Calculated properties

r2SCAN+D4 gives Si4HBr (P2/m, monoclinic) a net moment of 0.0 μB per atom.
DFT-r2SCAN predicts that Ti2TcCu (Fm-3m, cubic) has a net moment of 0.0 μB per atom.
DFT-r2SCAN predicts that MnNiRuSi (F-43m, cubic) has a net moment of 1.2 μB per atom.
DFT-r2SCAN predicts that Na4Ni3TeO8 (R-3m, rhombohedral) (remark: the magnetic order is undecided) has a net moment of 0.0 μB per atom.
DFT-PBE gives GdTe (Fm-3m) a net moment of 0.0 μB per atom.
r2SCAN+rVV10 gives K4H3(BH4) (R3m, rhombohedral) a net moment of 0.0 μB per atom.
DFT-r2SCAN gives CdSb2O6 (P63/mcm, hexagonal) a net moment of 0.0 μB per atom.
r2SCAN+rVV10 predicts that tetragonal V2O(PO4) has a net moment of 0.6 μB per atom. In the lab, VP0.5O2.5 (alloy, C2/c) shows a saturation moment per atom of 0.0775 μB (2 K, magnetisation).
DFT-PBE gives EuPdTe (P63/mmc, hexagonal) a net moment of 2.3 μB per atom.
DFT-PBEsol predicts that MgCdS2 (I-42d, tetragonal) has a net moment of 0.0 μB per atom.
DFT-PBE predicts that AgRuF8 (P2/m) has a net moment of 0.5 μB per atom.
DFT-r2SCAN gives La2PtSi2 (Cm) a net moment of 0.0 μB per atom.
DFT-r2SCAN predicts that RbMn2AsO (I4mm, tetragonal) has a net moment of 0.0 μB per atom.
DFT-r2SCAN gives InOsO4 (P-421m, tetragonal) a net moment of 0.0 μB per atom.
DFT-r2SCAN gives Ru7B3 (P63mc, hexagonal) a net moment of 0.0 μB per atom.
DFT-r2SCAN predicts that Os2BeB2 (Immm, orthorhombic) has a net moment of 0.0 μB per atom.
DFT-r2SCAN gives PbTiMoO6 (P312) a net moment of 0.0 μB per atom.
DFT-PBE gives Pa2Ti (R-3m, rhombohedral) a net moment of 0.0 μB per atom.
DFT-r2SCAN predicts that TaW3C (P4/nmm, tetragonal) has a net moment of 0.0 μB per atom.
DFT-PBE predicts that Mg2Pt2Ga (Immm, orthorhombic) has a net moment of 0.0 μB per atom.
r2SCAN+U gives InVF3 (P63mc, hexagonal) a net moment of 0.0 μB per atom.
DFT-r2SCAN predicts that InIrS (Pmn21) has a net moment of 0.0 μB per atom.
DFT-r2SCAN predicts that PdCuSn (P63/mmc, hexagonal) has a net moment of 0.0 μB per atom.
r2SCAN+rVV10 gives K2SbAs3Te2 (P21/m) a net moment of 0.0 μB per atom.
DFT-r2SCAN predicts that Gd2WO6 (P2/c, monoclinic) has a net moment of 0.0 μB per atom.
DFT-PBE gives DyMg7 (R-3m) (remark: 4f moments left out) a net moment of 0.0 μB per atom.
DFT-r2SCAN gives Mn2Co4GeSi (R-3m) a net moment of 1.2 μB per atom.
DFT-r2SCAN predicts that LiPt2In (I4/mmm, tetragonal) has a net moment of 0.0 μB per atom.
r2SCAN+D4 predicts that P2NBrCl6 (C2/c, monoclinic) has a net moment of 0.0 μB per atom.
DFT-r2SCAN gives TlI (thallium monoiodide) (P63/mmc, hexagonal) a net moment of 0.0 μB per atom.
DFT-PBE predicts that BiI3 (bismuth(III) iodide) (P6322, hexagonal) has a net moment of 0.0 μB per atom.
DFT-r2SCAN gives PrB2C2 (P4/mbm) (remark: 4f moments left out) a net moment of 0.0 μB per atom.